Computed values

TiNb2CN2(10-10) [P-3m1], 8.1 Å slab by DFT (PBE) → N(E) within ~0.2 eV of EF 0.527 states/eV per atom
TaWSi4 [C2/m], neutral Si monovacancy (next to 5 Si, 3 Ta and 2 W), 36-atom supercell, referenced to the pure elements by DFT (PBEsol) → formation energy E_f 3.23 eV
MoRuN2 [P63/mmc] by DFT (PBE) → a-axis lattice constant 2.876 Å, unit-cell parameter c 11.17 Å
CaZn3F8 [Pm-3m] by r2SCAN meta-GGA → mass density 4.855 g/cc, mean NN distance 2.195 Å, a-axis lattice constant 5.101 Å, mean Ca–neighbor distance (8 nearest neighbors) 2.276 Å, mean Zn–neighbor distance (8 nearest neighbors) 2.187 Å
LiAg2Ge(110) [Fm-3m], 4.5 Å slab by MACE-MPA-0 (machine-learned potential) → specific surface energy 0.61 J/m2
CsLaCdN2(100) [Cmc21], 5.6 Å slab by DFT (PBEsol) → specific surface energy 0.78 J/m2
WSSe, 2D sheet by HSE06@PBE (remark: doubtful) → electron affinity 3.71 eV
NiAs-type PtBi [P63/mmc], neutral Pt-on-Bi antisite, 32-atom cell by DFT-LDA → N(E) within ~0.4 eV of EF 0.468 states/eV per atom
Co2AlBi [P21] by DFT (PBEsol) (remark: doubtful: it includes the strain energy of another functional's geometry) → E_f 0.19 eV atom⁻¹
antifluorite Na2Se [Fm-3m], (110) surface, 9.7 Å film by MS2 → electron affinity 2.22 eV
rocksalt lead monotelluride by r2SCAN meta-GGA (remark: doubtful: it includes the strain energy of another functional's geometry) → E_f -0.51 eV atom⁻¹; vs experimental value: formation enthalpy -70.6 kJ/mol (at 298 K)
LiIn3 [Pm-3m], Ge substituting for In, 1 in 24 by AM05 → N(E) within ~0.4 eV of EF 0.373 states/eV per atom